We ran PBEsol on rhombohedral Pd3Se2 (space group R32) (at 5 GPa) (remark: without LO-TO splitting) and found that its highest-frequency Γ mode without LO–TO splitting is 245 1/cm.

We ran HSE12 on La3AuIn2 (space group P4/mmm) (remark: without LO-TO splitting) and found that its highest-frequency Γ mode without LO–TO splitting is 113 1/cm.

In experiments on BeSe (F-43m), the highest zone-centre phonon is 501 cm⁻¹ (film, Raman scattering). We ran rev-vdW-DF2 on trigonal beryllium selenide (BeSe) (space group P-3m1) (remark: without LO-TO splitting) and found that its highest-frequency Γ mode without LO–TO splitting is 501 1/cm.

We ran HSE06 on B19 AuTi (biaxially strained by +0.5% in the (001) plane) (remark: without LO-TO splitting) and found that its highest-frequency Γ mode without LO–TO splitting is 223 1/cm.

When monoclinic As4GaIn3 (space group P2/m) (at 6 GPa) is calculated with PET-OMAD-S (machine-learned potential) (remark: without LO-TO splitting), the highest-frequency Γ mode without LO–TO splitting is 217 1/cm.

We ran LDA on AgSb3S6 (space group C2/m) (remark: without LO-TO splitting) and found that its highest-frequency Γ mode without LO–TO splitting is 315 1/cm.

We ran r2SCAN on tetragonal BiOSe (space group I4/mmm) (remark: without LO-TO splitting) and found that its highest-frequency Γ mode without LO–TO splitting is 399 1/cm.

We ran PET-MAD-S 1.6 (machine-learned potential) on orthorhombic AsBaF (space group Cmcm) (biaxially strained by -2% in the (001) plane) (remark: without LO-TO splitting) and found that its highest-frequency Γ mode without LO–TO splitting is 259 1/cm.

We ran PBEsol on SrScCuTe3 (space group P21/m) (remark: without LO-TO splitting) and found that its highest-frequency Γ mode without LO–TO splitting is 236 1/cm.

Experiment gives NaYS2 (R-3m) a highest zone-centre phonon of 279 cm⁻¹ (powder, Raman). When rhombohedral sodium yttrium sulfide (NaYS2) (space group R-3m) is calculated with r2SCAN (remark: without LO-TO splitting), the highest-frequency Γ mode without LO–TO splitting is 278 1/cm.

We ran r2SCAN on trigonal Li2Nb2SSe3 (space group P3m1) ([11-20] axis strained uniaxially by +1.5%) (remark: without LO-TO splitting) and found that its highest-frequency Γ mode without LO–TO splitting is 413 1/cm.

We ran r2SCAN on VCu (space group P4/nmm) (at 16 GPa) (remark: without LO-TO splitting) and found that its highest-frequency Γ mode without LO–TO splitting is 301 1/cm.

We ran PET-OMat-S (machine-learned potential) on cubic BiCo4In4Sb3 (space group P-43m) (remark: without LO-TO splitting) and found that its highest-frequency Γ mode without LO–TO splitting is 185 1/cm.

When rhombohedral B6InTi2 (space group R-3m) is calculated with PBEsol (remark: without LO-TO splitting), the highest-frequency Γ mode without LO–TO splitting is 905 1/cm.

When rhombohedral K4Sb2Zn (space group R-3m) (biaxially strained by +1% in the (10-10) plane) is calculated with r2SCAN (remark: without LO-TO splitting), the highest-frequency Γ mode without LO–TO splitting is 281 1/cm.

We ran PBEsol on CaFe2O4-type strontium indium oxide (biaxially strained by -3% in the (010) plane) (remark: without LO-TO splitting) and found that its highest-frequency Γ mode without LO–TO splitting is 616 1/cm.

When orthorhombic Al3As2P (space group Imm2) (biaxially strained by +1.5% in the (001) plane) is calculated with r2SCAN (remark: without LO-TO splitting), the highest-frequency Γ mode without LO–TO splitting is 415 1/cm.

As measured, unstrained CoO2Pt (delafossite, R-3m) has a highest zone-centre phonon of 728 cm⁻¹ (A1g, highest of Raman-active modes only, Raman scattering). We ran r2SCAN on CoO2Pt delafossite (biaxially strained by +1.5% in the (10-10) plane) (remark: without LO-TO splitting) and found that its highest-frequency Γ mode without LO–TO splitting is 693 1/cm.

In experiments on YNbO4 (M fergusonite (monoclinic), C2/c), the highest zone-centre phonon is 815 cm⁻¹ (powder, Raman-active modes only, Raman spectroscopy). When YNbO4 (space group Cmc21) is calculated with PBEsol (remark: without LO-TO splitting), the highest-frequency Γ mode without LO–TO splitting is 859 1/cm.

We ran PBEsol on orthorhombic Ag2In (space group Cmcm) (remark: doubtful: the k-mesh, or the interpolation on it, may be too coarse; without LO-TO splitting) and found that its highest-frequency Γ mode without LO–TO splitting is 167 1/cm.

We ran r2SCAN on anti-ThCr2Si2-type BiLa2O2 (+3.38% shear, axes [001] and [100]) (remark: without LO-TO splitting) and found that its highest-frequency Γ mode without LO–TO splitting is 432 1/cm.

When trigonal NbSSe3W (space group P3m1) (at 8 GPa) is calculated with rVV10 (remark: without LO-TO splitting), the highest-frequency Γ mode without LO–TO splitting is 400 1/cm.

We ran PET-OMat-S (machine-learned potential) on orthorhombic dirubidium selenide (Rb2Se) (space group Fdd2) (in the unit cell of Cs2Se) (remark: without LO-TO splitting) and found that its highest-frequency Γ mode without LO–TO splitting is 94 1/cm.

When orthorhombic B2Cr2In (space group Cmmm) ([010] axis strained uniaxially by +4.5%) is calculated with r2SCAN (remark: without LO-TO splitting), the highest-frequency Γ mode without LO–TO splitting is 910 1/cm.

When orthorhombic Hf3O8Pb (space group Immm) (biaxially strained by -1% in the (001) plane) is calculated with PBEsol (remark: without LO-TO splitting), the highest-frequency Γ mode without LO–TO splitting is 774 1/cm.

When tetragonal LuNb2O8Sc (space group I-4m2) (in the unit cell of LuScV2O8) is calculated with MACE-MPA-0 (machine-learned potential) (remark: without LO-TO splitting), the highest-frequency Γ mode without LO–TO splitting is 986 1/cm.

When trigonal O6PbRuTe (space group P312) (at 10 GPa) is calculated with HSE06 (remark: without LO-TO splitting), the highest-frequency Γ mode without LO–TO splitting is 718 1/cm.

We ran r2SCAN on hexagonal Ga2PdRuTi2 (space group P-6m2) (at 12 GPa) (remark: without LO-TO splitting) and found that its highest-frequency Γ mode without LO–TO splitting is 339 1/cm.

We ran r2SCAN on trigonal Cd3Mg3S2Se4 (space group P3m1) (remark: without LO-TO splitting) and found that its highest-frequency Γ mode without LO–TO splitting is 370 1/cm.

We ran r2SCAN on MgAgCl3 (space group R-3) (+4.5% biaxial strain in the (0001) plane, other dimensions held) (remark: without LO-TO splitting) and found that its highest-frequency Γ mode without LO–TO splitting is 269 1/cm.

We ran PET-MAD-S 1.6 (machine-learned potential) on Cs2KCl3 (space group P-3m1) (remark: without LO-TO splitting) and found that its highest-frequency Γ mode without LO–TO splitting is 163 1/cm.

We ran vdW-DF2 on tetragonal MoRh (space group P4/mmm) (remark: without LO-TO splitting) and found that its highest-frequency Γ mode without LO–TO splitting is 166 1/cm.